## Cd4Te3Se (space group P-43m), -0.5% biaxial strain in the (111) plane
bond-order (force field) results
elastic strain energy: 0.390 meV per atom
mean in-plane normal stress in the tension-positive convention: -0.380 GPa

## luzonite-type Ga$_{0.75}$In$_{0.25}$As
PBE+D3 results
mean atomic volume: 24.8 Å³/atom

## Ta2Mo2Ge3Si5 (space group Amm2)
AM05 results
heat of formation: -0.45 eV atom⁻¹

## Ta2O5 (space group I4/mmm)
PBE results
heat of formation: -2.86 eV atom⁻¹
expt.: Ta2O5 (phase not stated): formation enthalpy -489 kcal/mol (298 K)

## C15 TiCo$_2$ (space group #227), +1.5% uniaxial strain along [001]
optB88-vdW results
remark: doubtful: it includes the strain energy of another functional's geometry
elastic strain energy: -0.162 meV per atom

## ScInAl$_4$N$_6$ (space group #8)
HSEsol results
calculated band gap: 4.13 eV

## VPt$_2$Te$_6$ (space group #12)
r2SCAN+rVV10 results
mean atomic volume: 25.8 Å³/atom

## PtSi (space group #225)
rVV10 results
density of states within about 0.2 eV of the Fermi energy: 0.453 states/eV per atom
relative energy E$_{rel}$ (reference: Pnma structure): 300.8 meV per atom

## In$_2$AlP$_3$ (space group #156), on the lattice of In2AlAs3
PBEsol results
effective mass of electrons: 0.05 m₀

## VNbCN (space group #156)
PW91 results
density of states within about 0.2 eV of the Fermi energy: 0.528 states/eV per atom
average Fermi velocity: 3.437 10⁵ m/s

## AlVO$_4$ (space group #119), +1% biaxial strain in the (100) plane
PBE results
elastic strain energy: 1.733 meV per atom
mean in-plane normal stress in the tension-positive convention: 3.063 GPa

## Ba$_2$ZnS$_3$ (space group #62), -1.5% biaxial strain in the (001) plane
WC results
mean atomic volume: 25.2 Å³/atom
expt.: unstrained Ba2ZnS3 (Pnma): volume 26.74 Å³/atom (diffraction)

## NaMn3Fe2O8 (space group R3m), at 3 GPa
PBEsol results
density of states within about 0.4 eV of the Fermi energy: 0.537 states/eV per atom
spin polarization near the Fermi level: -95.09 %
largest on-site spin moment: 3.403 μB

## BiSb3S6 (space group Cm)
PBE+D3(BJ) results
calculated minimum vertical band gap: 0.315 eV

## SnPtS$_4$, freestanding sheet
WC results
valence band maximum below the vacuum level: 6.07 eV

## Rb$_2$SeBr$_6$ (space group #225)
r2SCAN results
arithmetic mean of the Voigt and Reuss shear moduli: 7.59 GPa
E$_{VRH}$: 19.25 GPa
elastic constant C$_{11}$: 21.07 GPa
elastic constant C$_{12}$: 10.24 GPa
elastic constant C$_{44}$: 9.51 GPa